First-principles data

| Compound | Symmetry | System | Method | Remark | Result | observed |
|---|---|---|---|---|---|---|
| Mo₄InK₅O₁₆ | C2/c, monoclinic | - | DFT (r2SCAN) | - | mean atomic volume 16.3 Å^3/atom | Mo4InK5O16 (Cc): volume 16.25 Å³/atom (diffraction) |
| (0001)-oriented NaFeCO₆Se surface | R3, rhombohedral | - | r2SCAN+U+rVV10 | may be polar | surface formation energy 0.50 J/m2 | - |
| indium disilicate | P2₁/c, monoclinic | - | a search for surface states (r2SCAN) | - | calculated combined extension of occupied and unoccupied surface states into the gap 0.59 eV; calculated in-gap extent of occupied surface states above the bulk VBM 0.29 eV; calculated intrusion of empty surface bands into the bulk gap 0.30 eV | - |
| TaIO5 | Pm | - | DFT (r2SCAN) | - | formation energy per atom -1.60 eV/atom | - |
| MgCu₃Ba₆Li₇Ge₄Si₂S₂₄ | P2, monoclinic | P_{S} | the study of a defect (r2SCAN, along one configuration coordinate) | - | Huang-Rhys factor of the defect 10.0 | - |
| Ca₃GeSe₃S | P2₁, monoclinic | - | G0W0 from r2SCAN (with r2SCAN's spin-orbit coupling added) | - | minimum vertical band gap from one-shot GW with spin-orbit coupling 2.03 eV; calculated E_g,dir − E_g (G0W0+SOC) 0.02 eV | - |
| BiYO₄ | P2/c, monoclinic | - | r2SCAN+rVV10 | - | bulk elastic modulus 144 GPa | - |
| CsTi3PbBi3 | R-3m | - | r2SCAN+rVV10 | - | mean atomic volume 28.3 Å^3/atom | - |
| GaCuI₄ | I4̄, tetragonal | - | DFT (r2SCAN) | - | theoretical density 4.69 g cm⁻³; energy above the lowest-energy combination of other phases -28 meV per atom; atomization energy per atom 2.44 eV/atom | - |
| Be₂MnP₂ | P3̄m1, trigonal | - | DFT (r2SCAN) | - | bulk elastic modulus 93 GPa | - |
| La₂BaO₄ | R3m, rhombohedral | - | hybrid DFT (HSE06) | - | calculated lowest direct bandgap 4.41 eV; calculated E_gap with SO coupling 4.39 eV; theoretical density 5.57 g cm⁻³; energy above the lowest-energy combination of other phases 48 meV per atom | - |
| Ga₃LiAs₂S₂ | P4̄m2, tetragonal | - | DFT (r2SCAN) | - | net magnetization 0.00 Bohr magnetons per atom | - |
| CsGeBr3 | P212121 | (101) surface | band alignment (HSE06, as a correction to r2SCAN+rVV10) | - | lower of the electron and hole barriers from rutile TiO₂ at the HSE06 level -2.27 eV; HSE06 hole injection barrier from rutile TiO₂ -2.27 eV; CBO with respect to rutile TiO₂ (HSE06, lowest-energy surface) 2.58 eV | - |
| WEr₄N₄ | I4/m, tetragonal | - | DFT (r2SCAN) | 4f moments left out; the magnetic order is undecided | maximum local magnetic moment 0.43 μB; magnetization 0.00 T; abs(P(E_F)) 0.00 %; magnetic energy difference ΔE = E_other − E_FM (lowest-energy other order) -3 meV per magnetic atom | - |
| Sn₄Au₄Zr₃ | P4̄3m, cubic | - | DFT (r2SCAN) | - | bulk elastic modulus 100 GPa | - |
| LiFeO2 | Fd-3m | - | hybrid DFT (HSE06) | - | mean atomic volume 9.1 Å^3/atom | - |
| V₂SiO₄ | Fd3̄m, cubic | - | DFT (r2SCAN) | - | theoretical density 4.66 g cm⁻³; energy above the lowest-energy combination of other phases -16 meV per atom; atomization energy per atom 6.25 eV/atom | - |
| (110)-oriented Al₂GaCuLi₂Ge₆N₁₂ surface | Pc, monoclinic | - | DFT (r2SCAN) | may be polar | surface formation energy 1.96 J/m2 | - |
| AlIn₂N₃ | Cmc2₁, orthorhombic | - | G0W0 with spin-orbit coupling | - | calculated bandgap energy 2.20 eV | - |
| (0001)-oriented Be₃Cu surface | R3m, rhombohedral | - | DFT (r2SCAN) | - | surface formation energy 2.30 J/m2 | - |
| lanthanum ditelluride | C2/m, monoclinic | - | hybrid DFT (HSE06) | - | calculated lowest direct bandgap 1.24 eV; calculated E_gap with SO coupling 0.71 eV | - |
| delta-InNi | Pm3̄m, cubic | - | DFT (r2SCAN) | - | theoretical density 9.54 g cm⁻³; energy above the lowest-energy combination of other phases 110 meV per atom; atomization energy per atom 3.62 eV/atom; density of states at the Fermi level 0.43 per eV per atom | - |
| MnCa₃N₃ | P6₃/m, hexagonal | - | hybrid DFT (HSE06) | - | calculated lowest direct bandgap 1.43 eV | - |
| (001)-oriented NiSrO₂ surface | Pnma, orthorhombic | nonmagnetic calculation | DFT (r2SCAN) | - | ionization energy 1.90 eV | - |
| K4Ta2Se9 | P-1 | - | DFT (r2SCAN) | - | net magnetization 0.00 Bohr magnetons per atom | - |
| HgSbAs | R3m, rhombohedral | - | r2SCAN+rVV10 | - | net magnetization 0.00 Bohr magnetons per atom | - |
| B₅As₄P | R3m, rhombohedral | Hᵢ | the study of a defect (r2SCAN, against HSE06's band edges) | - | defect formation energy at mid-gap under the most favorable growth conditions 3.09 eV | - |
| Zn₂MgTeSe₂ | P2₁, monoclinic | - | r2SCAN+rVV10 | - | net magnetization 0.00 Bohr magnetons per atom | - |
| Sb₃Se₂ | R3̄m, rhombohedral | - | r2SCAN+rVV10 | - | formation energy per atom -0.12 eV/atom | - |
| (001)-oriented FeMn surface | Pmma, orthorhombic | - | DFT (r2SCAN) | - | surface formation energy 1.70 J/m2 | - |
| TcAu₇HgSb₇F₄₈ | P1̄, triclinic | - | r2SCAN+rVV10 | - | formation energy per atom -1.99 eV/atom | - |
| W₃Te₄Se₂ | C2/c, monoclinic | - | r2SCAN+rVV10 | - | rigidity modulus 32 GPa; modulus of elasticity 76 GPa | - |